Simulation summary

| Formula | Symmetry | System | Theory | Remark | Result | lab value |
|---|---|---|---|---|---|---|
| MnS | P63/mmc | +2.25% shear strain between [1-100] and [0001] | DFT-PBE | - | D(EF) 0.022 states/eV per atom; maximum site-projected spin moment 3.882 Bohr magnetons; elastic strain energy 0.822 meV/atom; shear stress component 0.727 GPa | unstrained MnS (α, Fm-3m): ordered moment = 5 μB (for Mn, 4.2 K) |
| intermetallic PdAu₄ | C2/m | - | DFT-PBEsol | - | shortest Pd nearest-neighbour distance 2.819 angstrom; longest center-to-vertex distance in the Pd coordination polyhedron 2.906 angstrom | - |
| MnFeNi2 | Pmmm | - | DFT-PBE | - | a-axis lattice constant 2.628 angstrom; unit cell dimension b 3.425 angstrom; c-axis length 5.267 angstrom; D_calc 7.994 g/cc; average distance from each atom to its closest neighbor 2.522 angstrom | - |
| ZrNbGe₂Si₂ | C2 | - | DFT-PBEsol | - | V/N 15.9 Å³/atom | - |
| CaSrZr2O6 | Amm2 | - | vdW-DF2 | - | calculated electronic band gap 3.61 eV | - |
| KAgCl₂ (potassium silver chloride) | P-3m1 | - | SCAN | - | average electron effective mass 0.39 mₑ | - |
| rhombohedral perovskite LaAlO₃ | - | - | DFT-r2SCAN | doubtful: it includes the strain energy of another functional's geometry | ΔEf -3.69 eV atom⁻¹ | formation enthalpy = -1801.6 kJ/mol (perovskite, 298 K) |
| GaP (gallium phosphide) | R-3m | +0.75% biaxial strain parallel to (0001) | DFT-PBEsol | - | elastic strain energy 1.179 meV/atom; half-trace of the in-plane stress tensor (compression negative) 1.368 GPa | - |
| Sr₆Cr₅O₁₅ (strontium chromium oxide) | C2 | - | DFT-r2SCAN | - | maximum site-projected spin moment 2.530 Bohr magnetons | - |
| L12 ZrIr₃ | - | +1% biaxial strain parallel to (001) | PW91 | - | density of states within about 0.2 eV of the Fermi energy 0.717 states/eV per atom; mean Fermi speed 4.997 10⁵ m/s | - |
| CrSe₂O₆ | P2₁/c | - | PET-OMat-S (machine-learned potential) | - | lowest optical phonon frequency at Γ (imaginary shown as negative) 67.10 cm^-1 | - |
| intermetallic Mn₂PtNi₅ | P4/mmm | -2% uniaxial strain parallel to [100] | PET-OMat-S (machine-learned potential) | - | V/N 11.9 Å³/atom | - |
| RbCaBr2I | Pmma | +2.4% uniaxial strain along [001], other dimensions held | HSE06@PBE | - | calculated electronic band gap 4.30 eV | - |
| BiNbO₄ (bismuth niobium oxide) | Cmmm | - | DFT-PBEsol | without LO-TO splitting | highest phonon wavenumber at q = 0 (without LO–TO splitting) 726 cm^-1 | BiNbO4 (Pnna): highest zone-centre phonon = 894 cm⁻¹ (powder, Raman scattering at room temperature) |
| ordered Si₀.₅Ge₀.₅ | P3m1 | -0.8% biaxial strain parallel to (0001) | DFT-PBEsol | without LO-TO splitting | highest phonon wavenumber at q = 0 (without LO–TO splitting) 485 cm^-1 | Si0.5Ge0.5 (diamond-type random alloy, Fd-3m): highest zone-centre phonon = 490 cm⁻¹ (film, 300 K, Raman scattering) |
| Mg₆SnZnSe₈ (magnesium tin zinc selenide) | C2/m | - | DFT (LDA) | - | ΔEf -0.98 eV atom⁻¹ | - |
| intermetallic Fe₃Co₃Ni₄ | P4mm | +1% uniaxial strain parallel to [001] | DFT-PBE | - | mean lateral strain ε_lat -0.326 % | - |
| Eu2Cu4GeSi3 | P4mm | - | PBE+U | - | maximum site-projected spin moment 6.670 Bohr magnetons | - |
| GeBi₂I₂ | R-3m | - | r2SCAN+rVV10 | doubtful | density of states within about 0.2 eV of the Fermi energy 0.030 states/eV per atom | - |
| Ge₂MoCrTe₆ | - | 2D sheet, in-plane εxx = εyy = +2% | DFT (LDA) | - | maximum site-projected spin moment 2.958 Bohr magnetons | - |
| GeSi₂O₆ | C222 | +3% (001) biaxial strain, out-of-plane dimension fixed | MACE-MPA-0+D3(BJ) (machine-learned potential) | - | elastic strain energy 19.97 meV/atom; half-trace of the in-plane stress tensor (compression negative) 6.955 GPa | - |
| SnGeSi | Imm2 | - | GFN1-xTB (tight binding) | - | V/N 26.0 Å³/atom | - |
| Ca₂H₂ClBr | P4mm | -2% biaxial strain parallel to (001) | PBE+D3(BJ) | - | calculated electronic band gap 3.94 eV | - |
| 3R-MoS₂ | - | sheared by +1.5% between the [0001] and [11-20] axes | GLLB-SC | - | calculated electronic band gap 1.21 eV | - |
| L10 CoPd | - | +1% biaxial strain parallel to (001) | MACE-MPA-0 (machine-learned potential) | - | V/N 13.5 Å³/atom | - |
| NaCl-type YbS | - | - | r2SCAN0 | - | calculated minimum direct band gap 1.964 eV | - |
| ordered Mg₀.₂₅Zn₀.₇₅O | Pmm2 | - | DFT-PBEsol | doubtful | ε(0) 8.7 | - |
| La₂MoN₂O₂ | P-6m2 | pressure: 2.5 GPa | DFT-r2SCAN | - | magnetization M 0.18 Bohr magnetons per atom | - |
| intermetallic PdAu₄Cu₃Sn₄ | C2/m | under uniaxial strain of +1.6% in the [010] direction, other dimensions fixed | DFT-PBE | - | density of states within about 0.4 eV of the Fermi energy 0.357 states/eV per atom; elastic strain energy 2.216 meV/atom; σ (uniaxial, tension positive) 2.400 GPa | - |
| FeCoPtNi | Pmmm | +0.75% uniaxial strain along [010] | RPBE | - | magnetization M 1.40 Bohr magnetons per atom | unstrained FeCoPtNi (alloy, Fm-3m): saturation moment per atom = 1.452 μB (50 K, isothermal magnetization) |
| LuTe (lutetium telluride) | P6₃/mmc | - | PET-OMat-S (machine-learned potential) | - | V/N 27.5 Å³/atom | LuTe (Fm-3m): volume = 26.48 Å³/atom (diffraction) |
| CaHfO₂F₂ | R3m | -2.4% uniaxial strain parallel to [11-20] | DFT-PBE | - | calculated minimum direct band gap 5.667 eV | - |